Task: estimate the r²SCAN result for Ag6Sn7Ge3P12 [R3].
Answer: G-modulus 33 GPa and Young modulus 84 GPa

Q: What does r²SCAN give for LiOCN (lithium cyanate) [No. 160]?
A: The volume is 10.8 Å^3/atom.

Task: estimate the r²SCAN+rVV10 result for GeSbSe [C2/m].
Answer: formation energy from the elements -0.09 eV/atom

Q: What does r²SCAN give for K₃NaZnP₁₄ [No. 1]?
A: The ρ is 2.08 g/cm^3, the energy above the lowest-energy combination of other phases is 42 meV/atom and the E_coh is 3.14 eV/atom.

Task: estimate the HSE result for Ca₂Ge₃O₈ [No. 12].
Answer: calculated E_gap 5.06 eV

Q: What does r²SCANh give for α-BIBO (remark: without LO-TO splitting)?
A: The top zone-centre optical mode is 1493 cm-1.
Experiment gives it a highest zone-centre phonon of 1484 cm⁻¹ (single crystal, 300 K, polarized infrared reflectivity).

Q: What does r²SCAN give for LaScO₃ (lanthanum scandium oxide) [No. 105]?
A: The ρ is 5.78 g/cm^3, the energy above the lowest-energy combination of other phases is 31 meV/atom and the E_coh is 7.10 eV/atom.
In the lab, LaScO3 (perovskite, Pnma) shows a density of 5.786 g/cm³ (from unit-cell volume).

Task: estimate the r²SCAN+rVV10 result for KSe₂ [No. 36].
Answer: G-modulus 8 GPa and Young modulus 19 GPa

Task: estimate the r²SCAN result for La₈Pt₃Te₅ [No. 166].
Answer: photon-energy span of the hyperbolic band 0.00 eV, CIELAB chroma C*_ab 16, L* colour parameter 56, CIELAB red–green component 1, CIE b* -16 and plasma energy (minimum over polarisation directions) 1.57 eV

Task: estimate the HSE06, of the electrons alone, at long wavelengths result for lanthanum dititanate pyrochlore.
Answer: birefringence 0.000 and optical refractive index 2.244

Q: What does HSE give for Hf₂TiNb₃O₉N₃ [No. 4]?
A: The calculated E_gap with SO coupling is 3.65 eV and the ρ is 7.42 g/cm^3.

Q: What does GGA-PBEsol give for Hg₃In₂ [No. 220]?
A: The net magnetization is 0.00 μB/atom.

Task: estimate the r²SCAN result for the (131) face of Ta₅W₂Mo₂B₂ [No. 65].
Answer: work function 4.43 eV

Q: What does r²SCAN give for Sn₃As₄ [No. 148]?
A: The net magnetization is 0.00 μB/atom.

Task: estimate the r²SCAN, from the Fermi surface result for CaF2-type cobalt disilicide.
Answer: average plasma frequency ω_p 6.54 eV
As measured, CoSi2 (Fm-3m) has a plasma energy of 5.8 eV (optical).

Q: What does LDA give for Ru₂GaP [No. 4]?
A: The formation energy from the elements is -0.47 eV/atom.

Q: What does r²SCAN+U give for Ba2MnO4 [I4/mmm]?
A: The G-modulus is 57 GPa and the Young modulus is 145 GPa.

Task: estimate the HSE06+D3 result for KCdGaSb₂ [No. 62].
Answer: net magnetization 0.00 μB/atom

Q: What does r²SCAN give for orthorhombic vanadium hemicarbide?
A: The net magnetization is 0.00 μB/atom.

Q: What does r²SCAN give for Y₂ZrBeB₅ [No. 187]?
A: The volume is 12.0 Å^3/atom.

Task: estimate the a learned potential, on a structure that the potential relaxed and DFT didn't result for Ba4C4Bi [I-42d].
Answer: mean atomic volume of the structure optimised with a machine-learned potential and not with DFT 26.65 Å^3/atom, ΔE_f with both energy and relaxation from an ML potential instead of DFT -0.359 eV/atom and ΔE_MLIP vs. competing phases (MLIP-relaxed, not DFT-relaxed) 61 meV/atom

Task: estimate the r²SCAN+rVV10 result for TbPbSn₂ [No. 123].
Answer: volume 26.5 Å^3/atom

Q: What does r²SCAN+U give for triclinic cobalt(II) metavanadate (remark: the magnetic order is undecided)?
A: The maximum local magnetic moment is 2.58 μ_B, the μ_0M is 0.35 T and the energy of the lowest non-ferromagnetic order relative to the ferromagnetic state is 0.0 meV per magnetic atom.
In experiments on CoV2O6 (P-1), the saturation moment per atom is 0.3222 μB (powder, in a saturating field, 2 K, magnetisation isotherm). In experiments on CoV2O6 (C2/m), the ordered moment is 4.77 μB (for Co, 4 K, neutron powder diffraction).

Q: What does Boltzmann equation in the hybrid HSE06, with Ta's mass set to 31 give for Li₆TaSe₄Br₃ [No. 146] (temperature: 300, mass of: Ta, mass: 31.0)?
A: The average lattice thermal conductivity at 300 K from the Boltzmann transport equation (HSE06, mass of one element changed) is 2.83 W m-1 K-1, the largest principal value of the HSE06 BTE lattice thermal conductivity tensor at 300 K after mass substitution on one element is 2.86 W m-1 K-1, the smallest principal value of the HSE06 BTE lattice thermal conductivity tensor at 300 K with the mass of one element artificially altered is 2.76 W m-1 K-1, the lattice thermal conductivity anisotropy ratio κ_max/κ_min at 300 K (BTE, HSE06, one element's mass changed) is 1.04, the HSE06-BTE mean phonon thermal conductivity κ_ph at 300 K with no isotope disorder and the mass of one element substituted is 2.87 W m-1 K-1 and the HSE06-BTE average phonon linewidth normalized by frequency at 300 K with mass substitution on one element is 3.02 %.

Task: estimate the r²SCAN+rVV10 result for ordered Mg₀.₅Zn₀.₅Se [No. 160].
Answer: ρ 4.25 g/cm^3, energy above the lowest-energy combination of other phases 32 meV/atom and E_coh 3.34 eV/atom

Q: What does r²SCAN give for the (101) face of HoPdGa [No. 62]?
A: The surface energy γ is 1.21 J/m^2.

Q: What does GGA-PBEsol give for the (01-15) face of Po₂Te₃ [No. 166]?
A: The work function is 4.56 eV.

Q: What does r²SCAN give for Pd5TlAs [P4/mmm]?
A: The net magnetization is 0.00 μB/atom.

Task: estimate the r²SCAN0 result for Rb₃Ba₂WReSiO₁₂ [No. 2].
Answer: calculated E_gap 3.81 eV

Q: What does r²SCAN+rVV10 give for the (010) surface of LaY3Rh3PtSbTe3 [Amm2]?
A: The surface energy γ is 1.32 J/m^2.

Q: What does r²SCAN give for Y₃Zn₂Al₂Ge₄As [No. 10]?
A: The G-modulus is 51 GPa and the Young modulus is 127 GPa.

Q: What does r²SCAN+U+rVV10, with HSE06's ε∞ give for Cu(BF₄)F [No. 2]?
A: The highest phonon frequency at Γ with the non-analytical term correction is 1181 cm-1 and the total width of the hyperbolic bands is 305 cm-1.